Calculated properties

Formula	Symmetry	Case	experiment	Theory	Computed smallest valence-to-conduction band gap at the same k-point [eV]
zinc metasilicate (ZnSiO$_3$)	R32	uniaxial strain ∥ [0001]: +2.4%	-	PBE+D3(BJ)	3.183
hafnium disulfide (HfS$_2$)	-	atomically thin sheet, both in-plane lattice constants changed by +1.5%	-	GGA-PBEsol	1.968
silica (SiO$_2$)	Cc	-	SiO2 (P42/mnm): optical gap = 8.75 eV (single crystal, 290 K, optical absorption threshold)	PW91	5.626
wurtzite beryllium selenide	-	biaxially strained by -1.5% in the (0001) plane	unstrained BeSe (zincblende, F-43m): smallest direct gap = 5.5 eV (direct gap at zone centre)	GW (G₀W₀@PBE)	5.502
SnZrTiS6	-	sheet	-	HSE03	1.662
Bi2Te2Se	-	sheet, +0.8% biaxial strain in its plane	-	r²SCAN+D3(BJ)	1.423
ordered Hf$_{0.5}$Zr$_{0.5}$O$_2$	Cmmm	at p = 12 GPa	-	GW (G₀W₀@LDA)	5.657
AgInI$_2$	-	atomically thin sheet	-	LDA	2.007
yttrium orthoaluminate (YAlO$_3$)	R32	at p = 6 GPa	-	GGA-PBE	4.337
Ba$_2$HfPbO$_6$	P4/mmm	-	-	HSEsol	1.696
zinc-blende CdS	F-43m	-1.5% biaxial strain in the (110) plane	unstrained CdS (sphalerite, F-43m): band gap = 2.42 eV (298 K)	GGA-PBEsol	0.985
KNaSe	F$\bar{4}$3m	-	-	PBE+D3(BJ)+SOC	2.155